formula, space group, case, functional, remark, result, observed
orthorhombic germanium disulphide (GeS2), Ibam, -, vdW-DF3-opt1, -, computed band-gap energy 1.72 eV, GeS2 (amorphous): optical gap = 3.15 eV
monoclinic HgIn2PbBr4, C2/m, -, r2SCAN, -, density ρ 5.936 g cm⁻³; avg. NN distance rNN 3.089 Å; lattice constant a 13.58 Å; length of lattice vector b 4.515 Å; c-axis length 9.503 Å; β angle of the conventional unit cell 113.2 degrees, -
rhombohedral Ca2MgZn3, R-3m, -, r²SCAN+D3(BJ)-ATM, -, mean density of states in a window of roughly ±0.2 eV centred on EF 0.543 states/eV per atom, -
tetragonal Pd4NiAu, P4/mmm, -, PBEsol, -, second-order elastic constant C13 178.1 GPa; second-order elastic constant C33 238.6 GPa; second-order elastic constant C44 92.30 GPa; max. atomic spin moment ms 0.933 μ_B; Poisson's ratio νH in the Hill approximation 0.357; longitudinal sound velocity vl (polycrystalline) 4.641 km s⁻¹, -
YSc2GaN4, Cmmm, -, r2SCAN, -, cell volume per atom 11.8 A^3/atom, -
tetragonal Zr2CuGe, P4/mmm, cell parameters taken from Ti2CuGe, HSE06, doubtful, Fermi velocity averaged over the Fermi surface 4.609 10⁵ m/s, -
Cd3ZnSe3Te, Cm, -1.5% uniaxial strain along [100], HSE06, -, softest optical mode frequency at q = 0 (negative if unstable) 32.49 cm⁻¹, -
cubic zinc telluride, -, pressure: 6 GPa, PET-OMat-S (machine-learned potential), -, "average lattice thermal conductivity at room temperature 13.49 W/(m K); isotopically pure lattice thermal conductivity κ_pure at room temperature, averaged over x, y and z 14.12 W/(m K)", "ZnTe (F-43m) at ambient pressure: thermal conductivity = 0.18 W/(cm K) (300 K, lattice part)"
monoclinic NaMg2InSe3S, Cm, -, r²SCAN+D3(BJ), doubtful: it includes the strain energy of another functional's geometry, formation energy from the elements -1.26 eV per atom, -
tetragonal TaNbWMo, P4mm, -, HSE06, -, cell volume per atom 16.6 A^3/atom, -
tetragonal Al6P5As, P-4m2, -, GFN1-xTB (tight binding), -, isotropic shear modulus μ (Hill approximation) 35.97 GPa; modulus of elasticity (Hill average) 92.03 GPa; second-order elastic constant C11 124.8 GPa; second-order elastic constant C12 29.96 GPa; second-order elastic constant C13 53.65 GPa; second-order elastic constant C33 101.3 GPa, -
CaSnO3, Cmcm, -, PBEsol, -, cell volume per atom 12.1 A^3/atom, CaSnO3 (Pm-3m): volume = 10.97 Å³/atom (diffraction)
tetragonal InGa2AlP4, P-42m, "biaxially strained by +1% in the (001) plane, cell otherwise fixed", LDA, -, computed band-gap energy 1.13 eV, -
rhombohedral MgCdZn2O4, R3m, -, N12, -, effective mass of electrons 0.22 m_e, -
monoclinic Ag2In, Cm, -, HSE06, -, formation energy from the elements -0.05 eV per atom, -
monoclinic zirconium triselenide (ZrSe3), P2_1/m, -2% [010] uniaxial strain, r²SCAN+D3(BJ), -, "computed direct gap Eg,dir 0.720 eV", -